DFT results

Calculations on YPb2 in Cmce with SevenNet-0 (machine-learned potential) yield a volume of 29.7 Å³ per atom. As measured, YPb2 (Cmcm) has a volume of 27.77 Å³/atom (diffraction). Calculations on GaAlO3 in R32 with MACE-MPA-0+D3(BJ) (machine-learned potential) yield a volume of 9.2 Å³ per atom. Calculations on trigonal Ag2O4SiZn in No. 164 with PBE+D3(BJ) yield a volume of 12.5 Å³ per atom. In experiments on Ag2O4SiZn (Pc), the volume is 12.98 Å³/atom (diffraction). With SevenNet-0 (machine-learned potential), we obtain for orthorhombic O4TiW in No. 65 (under biaxial strain of -3% in the (100) plane) (remark: doubtful: it relaxed to a cell whose proportions differ from the given one's by over 8%) a volume of 11.2 Å³ per atom. Calculations on hexagonal GaN in No. 194 with MS2 yield a volume of 9.6 Å³ per atom. In the lab, GaN (P63mc) shows a volume of 11.52 Å³/atom (diffraction). With PBE, we obtain for CrReS4 in P2/m a volume of 15.3 Å³ per atom. With PBE, we obtain for monoclinic Ag5F13Ti2 in No. 12 (under biaxial strain of +1.5% in the (001) plane) a volume of 14.7 Å³ per atom. With PBEsol, we obtain for trigonal Al2InSb3 in No. 156 a volume of 31.0 Å³ per atom. With PET-OMat-S (machine-learned potential), we obtain for D022 Pd3V in No. 139 a volume of 14.6 Å³ per atom. In the lab, it shows a volume of 14.34 Å³/atom (diffraction). With PET-OMat-S (machine-learned potential), we obtain for monoclinic C4MoTi2Zr in No. 12 (under biaxial strain of +0.75% in the (001) plane) a volume of 11.0 Å³ per atom. Calculations on cubic O6PbSrTi2 in No. 225 with r2SCAN yield a volume of 12.1 Å³ per atom. With GFN1-xTB (tight binding), we obtain for tetragonal ordered AlP0.6As0.4 in No. 119 a volume of 21.5 Å³ per atom.